PBEsol gives orthorhombic Ti₃NbCo₁₂ [Cmmm, orthorhombic] (biaxial ε∥ = -0.75%, (010) plane) an average volume per atom of 11.0 A^3/atom.
r2SCAN gives tetragonal Hf₂MoSi₆ [I4/mmm, tetragonal] an average volume per atom of 15.0 A^3/atom.
PBE+D3(BJ) predicts that hexagonal MoReS₃Se [P-6m2, hexagonal] has an average volume per atom of 17.5 A^3/atom.
PBE gives Pb3CdS4 [R-3m] an average volume per atom of 25.4 A^3/atom.
PBEsol gives Nb₂AlC MAX phase (biaxial ε∥ = +1%, (11-20) plane) an average volume per atom of 14.5 A^3/atom.
EAM (force field) gives Fe2CoNi [Pmmm] (+1% biaxial strain in the (001) plane) an average volume per atom of 11.5 A^3/atom.
CHGNet 0.3.0 (machine-learned potential) predicts that rutile MoO₂ has an average volume per atom of 12.2 A^3/atom. In experiments on it, the volume is 11.02 Å³/atom (diffraction).
BLYP+D3(BJ) gives 2H-SnS₂ (biaxial ε∥ = +1.6%, (0001) plane) (remark: doubtful: it relaxed to a cell whose proportions differ from the given one's by over 8%) an average volume per atom of 22.7 A^3/atom.
PBEsol predicts that wurtzite ZnS has an average volume per atom of 19.2 A^3/atom. Experimentally, it has a volume of 19.81 Å³/atom (diffraction).
MACE-MPA-0 (machine-learned potential) predicts that monoclinic Ge₈Si₇C [Cm, monoclinic] has an average volume per atom of 20.3 A^3/atom.
PBE+U gives orthorhombic GdRu₂B₂ [Fddd, orthorhombic] an average volume per atom of 14.6 A^3/atom.
PET-OMAD-S+D3(BJ) (machine-learned potential) predicts that In3GaSe3S [P3m1] (+0.8% biaxial strain in the (0001) plane) has an average volume per atom of 25.7 A^3/atom.
MACE-MPA-0+D3(BJ) (machine-learned potential) predicts that β-InSe [P6₃/mmc, hexagonal] (external pressure of 0.5 GPa) has an average volume per atom of 29.9 A^3/atom.
Tersoff (force field) predicts that 19H-SiC has an average volume per atom of 9.8 A^3/atom. In experiments on it, the volume is 10.34 Å³/atom (diffraction).
PBEsol predicts that orthorhombic ZrTi₂VSi₄ [Pmmm, orthorhombic] (external pressure of 20 GPa) has an average volume per atom of 13.1 A^3/atom.
SevenNet-0 (machine-learned potential) gives trigonal Ta₃Re₇ [P3m1, trigonal] (external pressure of 4 GPa) an average volume per atom of 15.9 A^3/atom.
MACE-MPA-0 (machine-learned potential) predicts that hexagonal ordered BaZrSe₁.₅Te₁.₅ [P-6m2, hexagonal] has an average volume per atom of 32.3 A^3/atom.
PET-OMAD-S+D3(BJ) (machine-learned potential) gives trigonal ordered W₀.₅Mo₀.₅S₀.₂₅Se₁.₇₅ [P3m1, trigonal] (biaxial ε∥ = -2.4%, (0001) plane) an average volume per atom of 17.8 A^3/atom.
PET-MAD-S 1.6 (machine-learned potential) gives hexagonal Pd₆Ge₂Si [P-6, hexagonal] (biaxial ε∥ = -3.6%, (0001) plane) an average volume per atom of 14.7 A^3/atom.
PET-OMat-S (machine-learned potential) predicts that rhombohedral Ru₂Nb₃N₅ [R-3m, rhombohedral] (external pressure of 9 GPa) has an average volume per atom of 10.2 A^3/atom.
PBEsol predicts that TaW2N3 [P-62c] (+1.2% biaxial strain in the (0001) plane) has an average volume per atom of 10.4 A^3/atom.
PBEsol gives tetragonal Ni₂InBi [P4mm, tetragonal] (external pressure of 12 GPa) an average volume per atom of 15.8 A^3/atom.
PBE gives tetragonal Ta₂W₂Mo [I4mm, tetragonal] (biaxial ε∥ = +1%, (001) plane) an average volume per atom of 17.0 A^3/atom.
PET-OMat-S (machine-learned potential) predicts that cubic BAs has an average volume per atom of 14.0 A^3/atom. Experiment gives BAs (F-43m) a volume of 13.63 Å³/atom (diffraction).
Stillinger-Weber (force field) predicts that HgS [P63mc] has an average volume per atom of 25.1 A^3/atom. When HgS (F-43m) is measured, the volume is 25.05 Å³/atom (diffraction).
PET-MAD-S 1.6 (machine-learned potential) predicts that monoclinic Ta₂Nb₄AsP₅ [Cm, monoclinic] (-1% strain applied along the [001] axis) has an average volume per atom of 16.1 A^3/atom.
revPBE predicts that hexagonal IrAg [P-6m2, hexagonal] has an average volume per atom of 16.2 A^3/atom.
MACE-MPA-0 (machine-learned potential) predicts that NiAg [R-3m] has an average volume per atom of 14.5 A^3/atom.
EAM (force field) predicts that orthorhombic CuZr [Cmcm, orthorhombic] (biaxial ε∥ = -1.5%, (100) plane) (remark: doubtful: it relaxed to a cell whose proportions differ from the given one's by over 8%) has an average volume per atom of 17.9 A^3/atom.
LDA predicts that Sn4S5Se2Te [Cm] (+1.5% biaxial strain in the (001) plane) has an average volume per atom of 25.3 A^3/atom.
MACE-MPA-0 (machine-learned potential) predicts that monoclinic GeC [Cm, monoclinic] has an average volume per atom of 13.0 A^3/atom.
r2SCAN gives orthorhombic TaRuCuCo [Pmmm, orthorhombic] (external pressure of 7.5 GPa) an average volume per atom of 12.9 A^3/atom.